r²SCAN run on Ba6Mg2MnThMo2O18 (Immm, No. 71) finished: largest atomic moment = 2.51 μB, magnetisation = 0.00 T, lead of parallel spins over the best other order = -3 meV per magnetic atom
r²SCAN+rVV10 run on Tl2HoInS4 (R-3m) finished: volume = 24.6 Å³ per atom
HSE06 run on Lu6Ge4O17 (P2/c, No. 13) finished: volume = 13.7 Å³ per atom [expt.: volume = 13.47 Å³/atom (diffraction)]
r²SCAN run on Co3Ni (Pm-3n) finished: energy of formation = 0.09 eV per atom
HSE06 run on CdTeO4 (Pbcn) finished: computed band gap = 2.75 eV
the study of doping limits (r²SCAN, against HSE06's band edges) run on InAlP2 (Pmc21) finished: p-type doping limit above the valence-band top = -0.43 eV, n-type doping limit below the conduction-band bottom = -0.33 eV, higher doping limit = -0.33 eV
r²SCAN run on CaGdTl2 (P4/mmm, No. 123) finished: volume = 28.1 Å³ per atom
HSE06 run on HfSn2O4 (P42/mbc) finished: computed least direct gap = 2.58 eV
r²SCAN run on MgIr2PtGe2 (Pnma), (102) surface finished: surface energy = 1.40 J/m²
r²SCAN run on AlB2-type NbB2 finished: bulk modulus = 296 GPa
r²SCAN run on BaCa2Sn3(010) surface (Cmcm, No. 63) finished: work function = 1.64 eV
r²SCAN+rVV10 run on Ca2Ta2O7(211) surface (Fd-3m, No. 227) finished: surface energy = 1.98 J/m²